Calculated properties

At the HSE06+D3 level, rutile O2Sn in P42/mnm shows a net spin moment of 0.00 μ_B/atom. At the r²SCAN level, Sillén-type BaBiO2Br in Cmcm shows a K_0 of 39 GPa. According to r²SCAN, interstitial B in Hf5N2 in C2/c has a B binding energy (one added atom) of 0.66 eV, a relaxation volume of one B interstitial of 5.7 Å³ and a difference in total cell magnetic moment (with minus without one interstitial B atom) of 0.00 μB. At the r²SCAN level, the scandium hafnium nitride Sc3Hf2N4 in C2/m shows a volume per atom of 12.8 Å³ per atom. At the r²SCAN+U level, the strontium chromium tantalum oxide Sr2CrTaO6 in Fm-3m shows a μ_0M of 0.00 T. According to r²SCAN, the copper cadmium indium sulfide CuCd2InS4 in I-4 has a density of 4.75 g/cm³, an energy relative to the most stable decomposition products of 6 meV/atom and an energy of cohesion of 3.25 eV per atom. At the HSE06 level, the cesium dysprosium cadmium telluride CsDyCdTe3 in Cmcm (remark: 4f levels left out) shows a theoretical band-gap energy of 2.19 eV. At the r²SCAN level, alpha-ThSi2-type Ge2La shows a surface energy for the energetically favored orientation and termination of 0.59 J m-2 and a work function ϕ of the energetically favoured termination of the easiest-to-form crystal face of 3.57 eV. At the PBEsol level, the yttrium hafnium nitride Y2Hf2N3 in R-3m shows a formation energy from the elements of -1.61 eV per atom. According to r²SCAN, the lithium gold sulfide LiAuS in Fddd has a net spin moment of 0.00 μ_B/atom. At the r²SCAN level, intermetallic Mg2Zn11 in Pm-3 shows a volume per atom of 15.2 Å³ per atom. Experimentally, Mg2Zn11 (Pm-3) has a volume of 16.04 Å³/atom (diffraction). According to r²SCAN+rVV10, the (10-14) surface of CsTlO2 in R-3m (atoms: as cut, against: GaAs) has a depth of the valence band maximum below the vacuum level in semilocal DFT of 4.93 eV and a depth of the conduction band minimum below the vacuum level in semilocal DFT of 3.52 eV. At the r²SCAN level, ClSSr in Cmce shows a volume per atom of 26.3 Å³ per atom. According to r²SCAN, SrPt4P6 in C2/c has a theoretical band-gap energy of 0.53 eV. According to r²SCAN+rVV10, the (010) surface of thorium osmium boride ThOsB4 in Cmmm has a workfunction of 3.04 eV. According to r²SCAN, the (110) surface of intermetallic Ti4MnRu3 in P4/mmm has a r2SCAN E_ad(OH) of -2.28 eV, an E_ads(Cl) from r2SCAN of -2.52 eV and an E_ads(Cl) − E_ads(OH) (r²SCAN) of -0.238 eV. According to r²SCAN, YAB (Al3B4O12Y) in R32 has a formation energy from the elements of -3.08 eV per atom. At the r²SCAN level, the (111) surface of L12 Ag3Mg in Pm-3m shows a workfunction of 4.29 eV. At the r²SCAN+rVV10, averaged at 300 K level, Ag3O8P2Sc in C2/m shows an avg. m_h* of 5.37 m0. According to r²SCAN, the (310) surface of B2Mg2Rh5Si in P4/mbm has a γ_surf of 2.21 J m-2. According to r²SCAN, a neutral Zn vacancy in ZnHfN2 in Pna21 has a net moment change per monovacancy (ΔM_vac) of 2 μB. According to r²SCAN+U, gamma-FeLiO2 has a density of 4.40 g/cm³ and an energy relative to the most stable decomposition products of -60 meV/atom. In experiments on FeLiO2 (cubic, Fm-3m), the density is 4.368 g/cm³ (single crystal). At the RPBE level, the (001) surface of dysprosium platinum phosphide DyPt8P2 in C2/m shows a RPBE-calculated carbon adsorption energy ΔE_C* of 2.76 eV. At the r²SCAN+rVV10 level, the (114) surface of ordered MgTe0.75Se0.25 in P-4m2 shows an ionisation energy of 6.13 eV. According to r²SCAN, C2PbZr3 MAX phase has a net spin moment of 0.00 μ_B/atom. At the an optimally tuned hybrid (PBE-based, with a spin-orbit correction) level, BaCdSe4Si in Ama2 shows a theoretical smallest vertical gap minus fundamental gap at the optimally tuned hybrid level of 0.00 eV. According to r²SCAN, LiCa2Ge3 in Pnnm has a volume per atom of 22.3 Å³ per atom. Experimentally, it has a volume of 22.54 Å³/atom (diffraction). At the HSE06+D3 level, Ge2SSb2Te4 in P-3m1 shows a theoretical E_g^dir of 0.23 eV, a theoretical fundamental gap including spin–orbit effects of 0.08 eV, a density of 6.46 g/cm³ and an energy relative to the most stable decomposition products of 50 meV/atom. According to HSE06, the calcium bismuth oxide CaBi2O6 in P-31m has a volume per atom of 14.7 Å³ per atom. At the r²SCAN level, the (130) surface of post-perovskite CaO3Sn shows a γ_surf of 1.07 J m-2. At the r²SCAN, without spin-orbit coupling, over all directions level, BCsSe3 in P21/c shows an electron effective mass of 2.37 m0. At the r²SCAN level, the (310) surface of zircon-type O4ScV shows a γ_surf of 0.77 J m-2.